[GGA-PBEsol] tetragonal ordered Cd₀.₂Hg₀.₈S₀.₂Se₀.₈ (I-4m2): modulus of rigidity (Hill average) = 14.70 GPa, polycrystalline Young's modulus (Hill) = 40.38 GPa, C11 = 78.93 GPa, C12 = 33.15 GPa, C13 = 47.83 GPa, C33 = 63.31 GPa
[optPBE-vdW] orthorhombic TiMoNi (Fmmm): DOS within ~0.2 eV of EF = 1.106 states/eV per atom
[r²SCAN] tetragonal Zr₄RuRh (P4/mmm): theoretical density = 8.228 g/cm^3, average nearest-neighbor distance = 2.839 Å, lattice parameter a = 3.296 Å, lattice constant c = 10.57 Å, ⟨d⟩ from the Rh site to its 8 NNs = 2.845 Å
[HSE] orthorhombic Mo₂ZrN (Cmmm): lowest Γ-point phonon frequency excluding acoustic modes (imaginary reported as negative) = 118.3 cm^-1
[GGA-PBEsol] CsHgSb (R3m): average volume per atom = 41.5 Å^3/atom
[r²SCAN] tetragonal ordered LuW₀.₅Mo₀.₅ (P4mm): DOS within ~0.2 eV of EF = 0.722 states/eV per atom, average electron speed at the Fermi level = 3.929 10⁵ m/s, orientationally averaged unscreened plasma frequency = 4.281 eV, unscreened plasma energy in the basal plane = 4.606 eV, Drude plasma frequency for light polarized along c = 3.542 eV, (ρλ)_avg over directions = 12.49 10⁻¹⁶ Ω m²
[M06] orthorhombic BiSbSe₃ (Pmn2₁): calculated Eg (direct) = 2.177 eV
[GGA-PBEsol] orthorhombic BaAu₂P₄ (Fddd), +2% biaxial strain in the (010) plane, other dimensions held: strain energy per atom = 5.849 meV/atom, mean in-plane normal stress in the tension-positive convention = 2.024 GPa
[HSE] TiNb2CN2 (Cm): DOS within ~0.2 eV of EF = 0.332 states/eV per atom
[r²SCAN] LaNbO4 (I41/a): calculated Eg (direct) = 4.733 eV [observed: LaNbO4 (monoclinic fergusonite, C2/c): band gap = 4.35 eV (powder, UV-vis diffuse reflectance)]
[PET-OMat-S (machine-learned potential)] hexagonal BaAg₂Al₃ (P6/mmm) (remark: without LO-TO splitting): top zone-centre optical mode = 260 cm^-1
[r²SCAN] Ti4RhPd (P4/mmm), -3% biaxial strain in the (001) plane (remark: without LO-TO splitting): top zone-centre optical mode = 331 cm^-1
[MN15-L] trigonal ordered Cd₀.₂₅Zn₀.₇₅Se₀.₇₅Te₀.₂₅ (P3m1): effective mass of electrons = 0.13 m_e
[r²SCAN] tetragonal ZrIr₂Ga (I4/mmm): ρ(300 K) = 11.4 μΩ-cm
[r²SCAN+rVV10] trigonal HfZrNbTe₆ (P3m1), -1.6% biaxial strain in the (0001) plane (remark: without LO-TO splitting): top zone-centre optical mode = 247 cm^-1
[LDA] tetragonal LaAuOSe (P4/nmm): average volume per atom = 18.4 Å^3/atom